Simulation summary

cubic Zr₂CuAl (Fm3̄m) by DFT-r2SCAN → V/N 18.4 Å3/atom
monoclinic Pr₇Nb₈VO₃₂ (C2) by DFT-r2SCAN → V/N 13.3 Å3/atom
trigonal Pt₂Ag (P3̄m1) by DFT-r2SCAN → V/N 15.8 Å3/atom
Cs3Te2S (P-62m) by r2SCAN+rVV10 → V/N 47.6 Å3/atom
monoclinic Zr₁₀Al₆N₂Cl (C2/m), non-spin-polarized by DFT-r2SCAN → V/N 18.2 Å3/atom
monoclinic GeSiTe₃ (P2₁/c) by r2SCAN+rVV10 → V/N 33.3 Å3/atom
orthorhombic YNiGa₂ (Cmcm) by DFT-r2SCAN → V/N 17.1 Å3/atom [measured: volume 17.18 Å³/atom (diffraction)]
tetragonal AuIn₁₅Ga₁₆Sb₃₂ (I4̄m2) by r2SCAN+rVV10 → V/N 31.3 Å3/atom
tetragonal gadolinium molybdate by DFT-r2SCAN → V/N 17.4 Å3/atom [measured: Gd2Mo3O12 (C2/c): volume 13.74 Å³/atom (300 K, diffraction)]
tetragonal Cu₆TaNbTe₈ (P4̄m2) by r2SCAN+rVV10 → V/N 25.7 Å3/atom
rhombohedral BiGeTe₃ (R3̄) by r2SCAN+rVV10 → V/N 34.1 Å3/atom
tetragonal LaMg₆Ge₂ (P4/mmm) by DFT-r2SCAN → V/N 22.4 Å3/atom
Ca2LuNbO6 (P21/c) by DFT-r2SCAN → V/N 12.8 Å3/atom
Sm2Cu2Tl (Cmmm) by DFT-r2SCAN → V/N 22.4 Å3/atom
tetragonal Y₈V₇SiO₃₂ (I4̄) by B3LYP → V/N 12.0 Å3/atom
InAl3As4 (P-43m) by DFT-r2SCAN → V/N 24.1 Å3/atom